First-principles data

- Ce3NpO8 (space group R-3m): r2SCAN (remark: the magnetic order is undecided) largest atomic magnetic moment 2.59 μB, μ0M 0.22 T, energy by which FM order is favored over the best competing order 0.0 meV per magnetic atom
- Sc5OsPb3 (space group P6_3/mcm): r2SCAN largest atomic magnetic moment 0.30 μB, μ0M 0.00 T, absolute spin polarisation at the Fermi level 0.0 %, energy by which FM order is favored over the best competing order -5 meV per magnetic atom
- Ba3CrS5 (space group I4/mcm): PBE largest atomic magnetic moment 1.62 μB, μ0M 0.00 T, energy by which FM order is favored over the best competing order -5 meV per magnetic atom; vs expt.: Ba3CrS5 (hexagonal, dimerized face-sharing CrS6 chains, P-62c): ordered moment 1.03 μB (for Cr, 4 K, neutron powder diffraction)
- Li4MnNiN2 (space group Pmma): r2SCAN largest atomic magnetic moment 2.95 μB, μ0M 0.00 T, absolute spin polarisation at the Fermi level 0.0 %, energy by which FM order is favored over the best competing order -13 meV per magnetic atom
- Li3MoCl6 (space group Cm): r2SCAN largest atomic magnetic moment 1.80 μB, μ0M 0.00 T, energy by which FM order is favored over the best competing order -529 meV per magnetic atom
- CaNiAs (space group P6_3/mmc): r2SCAN largest atomic magnetic moment 0.17 μB, μ0M 0.04 T, absolute spin polarisation at the Fermi level 31 %, energy by which FM order is favored over the best competing order 2 meV per magnetic atom
- Cs4EuSi2Te6 (space group P1): PBE largest atomic magnetic moment 6.88 μB, μ0M 0.14 T, energy by which FM order is favored over the best competing order 0.0 meV per magnetic atom
- Heusler TiMnCo2 (space group Fm-3m): PBE largest atomic magnetic moment 3.04 μB, μ0M 1.16 T, absolute spin polarisation at the Fermi level 62 %, energy by which FM order is favored over the best competing order 93 meV per magnetic atom
- AgCoNI3 (space group P-31m): r2SCAN+U+rVV10 largest atomic magnetic moment 2.37 μB, μ0M 0.00 T, energy by which FM order is favored over the best competing order -8.4 meV per magnetic atom
- Pt5AuO8 (space group P-4m2): r2SCAN largest atomic magnetic moment 0.18 μB, μ0M 0.05 T, absolute spin polarisation at the Fermi level 36 %
- MnScO4 (space group I41/a): r2SCAN largest atomic magnetic moment 1.47 μB, μ0M 0.00 T, energy by which FM order is favored over the best competing order -6 meV per magnetic atom
- FeO(OH) (space group Pca21): r2SCAN+U largest atomic magnetic moment 3.91 μB, μ0M 0.00 T, energy by which FM order is favored over the best competing order -199 meV per magnetic atom; vs expt.: FeO(OH) (Pnma): ordered moment 4.45 μB (for Fe, at 15 K, by neutron diffraction, on a powder); FeO(OH) (goethite, Pnma): saturation magnetisation 0.0025 T (weak parasitic ferromagnetism, approximate)
- CrReO4 (space group I41md): r2SCAN+U largest atomic magnetic moment 2.33 μB, μ0M 0.19 T, absolute spin polarisation at the Fermi level 100 %, energy by which FM order is favored over the best competing order -17 meV per magnetic atom; vs expt.: CrReO4 (C2/m): ordered moment 1.91 μB (for Cr, 2 K, neutron powder diffraction)
- VCrB4 (space group R3m): r2SCAN largest atomic magnetic moment 0.73 μB, μ0M 0.00 T, absolute spin polarisation at the Fermi level 0.0 %, energy by which FM order is favored over the best competing order -22 meV per magnetic atom
- BaFe2O4 (space group P-62m): r2SCAN+U largest atomic magnetic moment 3.64 μB, μ0M 0.00 T, energy by which FM order is favored over the best competing order -330 meV per magnetic atom; vs expt.: BaFe2O4 (gamma, stuffed tridymite, orthorhombic Cmc2_1, Cmc21): ordered moment 3.74 μB (for Fe, 300 K, neutron powder diffraction)
- Fe2WBr12 (space group P-31m): r2SCAN+rVV10 largest atomic magnetic moment 3.91 μB, μ0M 0.00 T, energy by which FM order is favored over the best competing order -10 meV per magnetic atom